Computed values

Compound & Symmetry & System & observed & Method & Result \\
\hline
Mg3Cd3SeTe5 & P3m1 & - & - & GGA-PBE & lattice constant a 4.587 Å; lattice constant c 22.46 Å \\
AgCuS & Cmcm & Au substituting for Ag, 1 in 8 & - & GGA-PBEsol & lattice constant a 3.900 Å; lattice constant b 6.754 Å; lattice constant c 8.067 Å; mean distance from the doped site to its 2 nearest neighbours 2.346 Å; change in volume per atom 0.375 % \\
K₃TaSb₂O₉ & #164 & - & - & DFT-LDA & lattice constant a 5.578 Å; lattice constant c 6.831 Å \\
Ru-Cu-Al compound RuCuAl₄ & #166 & Si-on-Al substitution (next to 1 Cu and 3 Ru), on 1 of 16 sublattice sites & - & DFT-LDA & lattice constant a 3.980 Å; lattice constant c 20.48 Å; mean distance from the doped site to its 4 nearest neighbours 2.350 Å; change in volume per atom -1.640 % \\
MgCdSSe & P3m1 & - & - & r2SCAN meta-GGA & lattice constant a 4.173 Å; lattice constant c 6.816 Å; density 4.003 g/cm³; mean distance to the nearest neighbour 2.531 Å; shortest distance between two atoms 2.498 Å \\
HfSiTe & P4/nmm & Zr substituting for Hf, 25% Zr & - & r²SCAN+D3(BJ) & lattice constant a 3.645 Å; mean distance from the doped site to its 8 nearest neighbours 2.853 Å; change in volume per atom 0.119 % \\
H2CdO2 & P-3m1 & - & a = 3.48, c = 4.67 Å (CdI2 type), density = 4790 kg/m³ (trigonal, 288 K) & r²SCAN+D3(BJ) & lattice constant a 3.512 Å; lattice constant c 4.565 Å; density 4.987 g/cm³; mean distance to the nearest neighbour 1.236 Å; mean spacing of the layers 4.565 Å \\
WMoSe2Te2 & Pmn21 & - & - & r²SCAN+D3(BJ) & lattice constant a 3.398 Å; lattice constant b 6.120 Å; lattice constant c 13.45 Å; density 8.227 g/cm³; mean distance to the nearest neighbour 2.612 Å; mean spacing of the layers 6.724 Å \\
rock-salt scandium antimonide & #225 & - & a = 5.834 Å (295 K, powder X-ray diffraction) & GGA-PBE & lattice constant a 5.891 Å \\
smithsonite (zinc carbonate) & - & In-on-Zn substitution, on 1 of 8 sublattice sites & - & GGA-PBEsol & lattice constant a 4.703 Å; lattice constant c 15.21 Å; mean distance from the doped site to its 6 nearest neighbours 2.294 Å; change in volume per atom 3.936 % \\
ScAlN2 & - & (110) film, about 8 Å thick ({100} on the underlying cubic axes) & - & DFT-LDA & lattice constant a 4.258 Å; lattice constant b 4.276 Å; mean distance to the nearest neighbour 2.050 Å; height between the outermost atoms 6.517 Å \\
InGa₃Te₄ (indium gallium telluride) & #156 & Pb-on-In substitution, on 1 of 4 sublattice sites & - & PBE+D3(BJ) & lattice constant a 4.131 Å; lattice constant c 16.93 Å; mean distance from the doped site to its 4 nearest neighbours 2.913 Å; change in volume per atom 0.527 % \\